optB88-vdW run on Co3Pd2PtSi3 (Amm2, no. 38) finished: total magnetic moment per atom = 0.14 μ_B/atom
PBE run on AlNdSi (I41md, no. 109), (001) in-plane biaxial strain of +3%, no out-of-plane cell relaxation finished: total magnetic moment per atom = 1.14 μ_B/atom; vs experiment: unstrained AlNdSi (noncentrosymmetric tetragonal I4_1md, I41md): saturation moment per atom = 0.9667 μB (single crystal, in a saturating field, 2 K, magnetometry)